DyNiSi2 [Cmcm, No. 63] was studied in r²SCAN, where its E_f equals -0.88 eV atom⁻¹. Y3ScO6 [Ia-3, No. 206] was studied in r²SCAN+rVV10, where its shear modulus μ equals 69 GPa and its Young's modulus E equals 181 GPa. a Sc2AsS(10-11) slab [P6_3/mmc, No. 194] was studied in r²SCAN, where its surface energy γ equals 1.11 J/m2. Within r²SCAN+rVV10, Cu4HfTe4 [P-43m, No. 215] is found to have a volumetric mass density of 7.15 g/cm^3, a decomposition energy (negative if stable) of 73 meV/atom and a cohesive energy of 4.01 eV atom⁻¹. TaMo6 [I4/mmm, No. 139] was studied in r²SCAN, where its incompressibility equals 266 GPa. GeSiTe3 [P2_1/c, No. 14] was studied in HSE06, where its computed band gap Eg equals 1.70 eV. NH4GaF4 (ammonium tetrafluorogallate) [I4/mcm, No. 140] was studied in HSE06, where its computed band gap Eg equals 7.80 eV. Within DD-RSH-CAM, as a correction to r²SCAN, an orthorhombic distrontium germanide(010) slab [Pnma, No. 62] (atoms: as cut) is found to have an ionization energy (IE) calculated with the DD-RSH-CAM hybrid functional of 3.51 eV and a depth of the DD-RSH-CAM conduction band minimum below the vacuum level of 2.76 eV. Within r²SCAN, the (110) surface of CaZn11 [I41/amd] is found to have a surface energy γ of 1.07 J/m2. Within r²SCAN, the (11-3) surface of YNb2O5N [P1] (remark: may be polar) is found to have a surface energy γ of 1.23 J/m2. As measured, B6P (R-3m) has a bulk modulus of 192 GPa (rhombohedral, alpha-boron related, powder, 300 K, synchrotron X-ray diffraction in diamond anvil cell). Within AFQMC on the volume (with the RPA's size correction), B6P (boron subphosphide) [R-3m, No. 166] is found to have an AFQMC equilibrium volume of 8.70 Å³ per atom, an AFQMC volume correction of 0.1 % and a bulk modulus from auxiliary-field quantum Monte Carlo of 209 GPa. Within PBEsol, ordered In0.5Al0.5O [R-3m, No. 166] is found to have an atomic volume of 11.7 Å³ per atom. Ti3ON [R3c, No. 161] was studied in LDA, where its shear modulus μ equals 133 GPa and its Young's modulus E equals 339 GPa. Within r²SCAN, Li6Nb2O7 [P-1] is found to have an atomic volume of 9.8 Å³ per atom. Measurements on InS (Pnnm) find a formation enthalpy of -32 kcal/mol (298 K). orthorhombic indium(II) sulfide [Pnnm, No. 58] was studied in vdW-DF3-opt2, where its E_f equals -0.57 eV atom⁻¹. K3BiO3 [I-43m, No. 217] was studied in r²SCAN, where its ε∞ (r2SCAN) equals 2.99.